DFT results

Crystal	Symmetry	Case	Functional	Remark	Result	experimental value
Mg7Ge7CN13	R3, No. 146	-	PBE+D3(BJ)	-	largest spin moment on one atom 0.277 μB	-
TaLi5O5	C2/m, No. 12	W_Ta defect, 1 out of 6	PBEsol0	-	calculated widest gap near the Fermi level 3.208 eV; calculated gap between filled and empty levels 2.307 eV; net spin moment of the cell 1 μB; largest spin moment on one atom 0.401 μB	-
Ta3Nb2WC6	P-62m	-	PET-OMat-S (machine-learned potential)	-	bulk modulus 290 GPa	-
MoTaSe4	Cm, No. 8	freestanding sheet, 1L	r2SCAN+rVV10	-	cleavage energy 0.40 J/m²	-
hexagonal Mn5Si3	P63/mcm, No. 193	Co_Mn defect (8-fold site), x_Co = 10%	DFT-PBE	-	lattice constant a 6.878 Å; lattice constant c 4.711 Å; mean distance from the doped site to its 8 nearest neighbours 2.393 Å; change in volume per atom -1.816 %	-
rutile (titanium dioxide)	-	-	DFT-PBEsol	-	mean electronic relative permittivity 7.962; long-wavelength refractive index (mean over directions) 2.822	electronic permittivity = 6.34 (average over crystal directions), refractive index = 2.584 (rutile, at 618 nm)
GaBP2	P-4m2, No. 115	-	optB88-vdW	-	calculated band gap 0.51 eV	-
1H-AlCaSi(11-20) slab	-	8.4-Å-thick slab	DFT-PBE	-	density of states within about 0.2 eV of the Fermi level 0.532 states/eV per atom	-
tetragonal scheelite bismuth vanadate	I41/a, No. 88	Ge_Bi defect, 1 out of 4	DFT (r2SCAN)	-	lattice constant a 5.084 Å; lattice constant c 11.71 Å; mean distance from the doped site to its 8 nearest neighbours 2.488 Å; change in volume per atom -0.710 %	-
SnSiO4	P-421m	(001) surface, 11.9 Å film	vdW-DF-cx	doubtful: the gap is so narrow that the bands may be crossed or inverted	calculated band gap 0.07 eV	-
Ga3AsSb2	I-4m2	(100) surface, 4.2 Å film	hybrid DFT (HSE06)	-	electron affinity 3.75 eV	-
zinc-blende CdSe	F-43m	-	DFT (r2SCAN)	-	calculated band gap 1.02 eV	band gap = 1.7 eV (sphalerite, 300 K, direct)
Tl3AsSe2S	Cm, No. 8	-	DFT (LDA)	-	calculated widest gap near the Fermi level 0.671 eV; calculated gap between filled and empty levels 0.671 eV	-
AgLi	-	(110)-oriented film, t ≈ 11 Å, outermost Li atoms replaced with Zn	DFT-PBEsol	-	mean distance to the nearest neighbour 2.669 Å; height between the outermost atoms 8.742 Å; distance from a replaced site to the nearest atom of the rest of the film 2.677 Å	-
ordered TiS0.5Se1.5	P3m1, No. 156	Ta_Ti defect (next to 6 Se), 1 out of 8	MACE-MPA-0 (machine-learned potential)	doubtful: it includes the strain energy of another functional's geometry	substitution energy 0.40 eV	-
RuNiGeSi	P21	(100) surface, 14.0 Å film	DFT (r2SCAN)	-	surface energy 1.64 J/m²	-
VTiO4(010) slab	Cmmm, No. 65	6.6-Å-thick slab	vdW-DF2	-	ionization energy 5.67 eV	-
PtHfSe3Te	Pm, No. 6	-	DFT (r2SCAN)	-	density of states within about 0.2 eV of the Fermi level 0.104 states/eV per atom	-
VNb4Se8	P63/mmc, No. 194	neutral vanadium on the niobium site (site 2 of 2), 26-atom simulation cell	DFT (r2SCAN)	-	density of states within about 0.4 eV of the Fermi level 0.337 states/eV per atom; spin polarisation near the Fermi level 2.66 %; net spin moment of the cell 4.574 μB; largest spin moment on one atom 1.787 μB	-
MgZnInAl3O8	Cm	-	DFT-PBE	-	formation energy -2.41 eV per atom	-
Sr3P4	Fdd2	(010) surface, 4.3 Å film	rSCAN	-	calculated band gap 1.57 eV	-
CdMgCl4	-	sheet	hybrid DFT (HSE06)	-	ionization energy 8.92 eV	-
gallium fluoride	R-3c, No. 167	V_Ga^0 defect, 32-atom host supercell, Ga-rich regime	SevenNet-l3i5 (machine-learned potential)	doubtful	formation energy 13.91 eV	-
In2Sb2Se3Te3	Cm	sheet, 2 layers	PBE+D3(BJ)	doubtful	density of states within about 0.2 eV of the Fermi level 0.061 states/eV per atom	-
2H-gallium arsenide(10-10) slab	-	3.4-Å-thick slab	DFT (r2SCAN)	-	surface energy 0.50 J/m²	GaAs (zinc-blende, F-43m): surface energy = 0.86 J/m² ((110) face)
GaB2N2As	Cm, No. 8	-	DFT (LDA)	-	lowest optical phonon at the zone centre (negative if imaginary) 149.4 cm⁻¹	-
PdNiSi2	Pmn21	(100) surface, 11.9 Å film	DFT (r2SCAN)	-	calculated band gap 0.00 eV	-
hexagonal diamond silicon(10-11) slab	P63/mmc, No. 194	H-capped slab of thickness 10.3 Å	HSE06@PBE	-	electron affinity 3.46 eV	-
CoP2	P21/c	(010) surface, 11.1 Å film	DFT (r2SCAN)	-	electron affinity 5.10 eV	-
AgCuSn	-	(001) film, about 13 Å thick, with Sb for the outermost Sn	DFT-PBEsol	-	work function 4.74 eV	-
SrPt2	Fd-3m	Pd substituting for Pt, 1 in 16	DFT-PBE	-	density of states within about 0.4 eV of the Fermi level 0.568 states/eV per atom	-
Hf5N5SO	Cm, No. 8	-	SevenNet-l3i5 (machine-learned potential)	-	formation energy -1.85 eV per atom	-